Tl3AsSe3 in R3m, +0.75% uniaxial strain along [1-100]
functional: rev-vdW-DF2
cell volume per atom: 30.0 Å³/atom
experimental value: unstrained Tl3AsSe3 (R3m): volume 28.50 Å³/atom (diffraction)

Na2ZrSeO6 in R-3
functional: HSEsol
calculated energy gap: 3.39 eV

ZrCrSb in Pnma, -0.8% uniaxial strain along [010]
functional: GGA-PBEsol
maximum site-projected spin moment: 2.486 μ_B
strain energy: 0.437 meV/atom
stress along the uniaxial loading direction (positive for tension): -0.928 GPa

Ti4NbCo5 in P4/mmm, at 8 GPa
functional: GGA-PBEsol
cell volume per atom: 12.3 Å³/atom

MgGeAl2In2S8 in Cm
functional: MACE-MPA-0 (machine-learned potential)
cell volume per atom: 21.5 Å³/atom

intermetallic RuPt4Ni3 in I4/mmm
functional: PBEsol+DMFT
largest screened d-shell local moment in the paramagnetic phase: 0.443 μ_B
max. instantaneous d moment: 1.639 μ_B
effective mass enhancement: 1.652

intermetallic Fe7Ni in I4/mmm
functional: PBEsol+SOC
magnetization M: 2.17 Bohr magnetons per atom

NaGaTe2 (sodium gallium telluride) in I4/mcm
functional: GGA-PBEsol
formation enthalpy: -0.57 eV atom⁻¹